Simulation summary

- Cu₃Co₄Ge₂ [P-3m1, trigonal]: MACE-MPA-0 (machine-learned potential) (remark: without LO-TO splitting) highest phonon wavenumber at q = 0 (without LO–TO splitting) 242 cm-1
- SnCGeSi5 [Pmm2], +4.5% shear strain between [001] and [010]: GFN1-xTB (tight binding) (remark: without LO-TO splitting) highest phonon wavenumber at q = 0 (without LO–TO splitting) 604 cm-1
- Ni3In [I4/mmm]: AM05 (remark: without LO-TO splitting) highest phonon wavenumber at q = 0 (without LO–TO splitting) 261 cm-1
- SiSe₂ [I-42d, tetragonal], at 3 GPa: PET-OMAD-S (machine-learned potential) (remark: without LO-TO splitting) highest phonon wavenumber at q = 0 (without LO–TO splitting) 448 cm-1; vs measured: SiSe2 (bulk chain structure of edge-sharing tetrahedra, Ibam) at ambient pressure: highest zone-centre phonon = 515 cm⁻¹ (Raman)
- ZrIrLiAl [F-43m, cubic], on the lattice of ZrIrCuAl: SevenNet-l3i5 (machine-learned potential) (remark: without LO-TO splitting) highest phonon wavenumber at q = 0 (without LO–TO splitting) 346 cm-1
- Sr2RuInO6 [Fm-3m]: SevenNet-0 (machine-learned potential) (remark: not the ground state; without LO-TO splitting) highest phonon wavenumber at q = 0 (without LO–TO splitting) 774 cm-1
- Ga₄NAs₂P [R3m, rhombohedral]: PET-OMat-S (machine-learned potential) (remark: without LO-TO splitting) highest phonon wavenumber at q = 0 (without LO–TO splitting) 543 cm-1
- AuCuGa₂O₄ [P-6m2, hexagonal]: HSE06 hybrid DFT (remark: without LO-TO splitting) highest phonon wavenumber at q = 0 (without LO–TO splitting) 749 cm-1
- Mg₂CdHg₄Te₇ [R3m, rhombohedral]: r2SCAN meta-GGA (remark: without LO-TO splitting) highest phonon wavenumber at q = 0 (without LO–TO splitting) 267 cm-1
- PdNiGeSi [Pmn21]: PET-OMat-S (machine-learned potential) (remark: without LO-TO splitting) highest phonon wavenumber at q = 0 (without LO–TO splitting) 399 cm-1
- ScZn₂ [P6/mmm, hexagonal], -3% biaxial strain in the (0001) plane: HSE06 hybrid DFT (remark: without LO-TO splitting) highest phonon wavenumber at q = 0 (without LO–TO splitting) 247 cm-1
- RbYSeTe [R3m, rhombohedral]: DFT (PBEsol) (remark: without LO-TO splitting) highest phonon wavenumber at q = 0 (without LO–TO splitting) 193 cm-1
- KCs₂BP₂ [I4/mmm, tetragonal]: DFT (PBEsol) (remark: without LO-TO splitting) highest phonon wavenumber at q = 0 (without LO–TO splitting) 1107 cm-1
- 1T-VSe₂: BEEF-vdW (remark: doubtful: it relaxed to a cell whose proportions differ from the given one's by over 8%; without LO-TO splitting) highest phonon wavenumber at q = 0 (without LO–TO splitting) 320 cm-1
- Sn2Ge5Si [P3m1], +3% uniaxial strain along [0001]: r2SCAN meta-GGA (remark: without LO-TO splitting) highest phonon wavenumber at q = 0 (without LO–TO splitting) 357 cm-1
- chalcopyrite CuInSe₂: DFT-LDA (remark: without LO-TO splitting) highest phonon wavenumber at q = 0 (without LO–TO splitting) 220 cm-1; vs measured: highest zone-centre phonon = 212 cm⁻¹ (unpolarised far-infrared reflectivity)